Computed values

compound; space group; case; method; remark; result; observed
Zr-Ta-Au compound Zr2TaAu; #40; -; EAM (force field); -; bulk modulus 132 GPa; -
Bi2 Ge2 Te5; #8; -; PET-MAD-S 1.6 (machine-learned potential); -; volume 33.4 Å³ per atom; -
hafnium zirconium sulfide HfZr2S6; -; neutral missing sulfur atom (next to 1 Hf and 2 Zr) in a sheet, 27-atom cell; DFT-HSE06; -; electron affinity 4.79 eV; -
Al2 N1 P1; #26; -; DFT (LDA); doubtful: it includes the strain energy of another functional's geometry; formation energy -0.96 eV per atom; -
CsO; Immm; -; DFT-r2SCAN; -; volume 26.4 Å³ per atom; volume = 26.11 Å³/atom (diffraction)
Fe-Co-Ni-Pd compound Fe6Co4NiPd; #139; -; LDA (VWN); doubtful: it includes the strain energy of another functional's geometry; energy of mixing from Fe3Co2Ni and Fe3Co2Pd in the P4/mmm structure 5.034 meV/atom; -
(11-20) B1 In1 P2 surface; #156; 3.6 Å film; DFT-PBEsol; -; surface energy 0.21 J/m²; -
magnesium zinc oxide MgZnO2; #166; neutral missing zinc atom, under -3% of biaxial strain in the (0001) plane ({111} on the underlying cubic axes), 28-atom cell, from the pure elements; DFT-r2SCAN; doubtful: it includes the strain energy of another functional's geometry; formation energy 5.38 eV; -